Computed values

formula, space group, method, formation energy from the elements [eV per atom], measured
Sr2LaFe3O9, P-3m1, r2SCAN+U, -2.4, -
CaAlSiO4F, C2/c, DFT (r2SCAN), -3.4, "formation enthalpy = -2733 kJ/mol (298.15 K, thermodynamic retrieval using the calorimetric entropy)"
ThNiPb, F-43m, DFT (r2SCAN), -0.6, -
NiAl(BO3)(CO3), R-3, DFT (r2SCAN), -2.1, -
KNiRuO4, Pm, hybrid DFT (HSE06), -1.3, -
Cu2MnFeS4, P1, DFT (r2SCAN), -0.6, -
Sr2NiRhO6, P1, DFT (r2SCAN), -1.8, -
W2Re4C3, Pbcn, DFT (r2SCAN), 0.2, -
uranium nitride bromide, P4/nmm, HSE06+D3, -1.9, -
AlSiSe3, R-3, r2SCAN+rVV10, -0.7, -
Sc2FeRu, I4/mmm, DFT (r2SCAN), -0.3, -
Rb3Y4Sb3S12, P-1, r2SCAN+rVV10, -1.5, -
MgRh2H5, P4/mmm, DFT (r2SCAN), -0.2, -
CsFeI4, Pnma, r2SCAN+U+rVV10, -0.8, -
Cs2MnAuF8, C2/m, r2SCAN+U+rVV10, -2.4, -
CuNiO(PO4), C2/m, DFT (r2SCAN), -1.6, -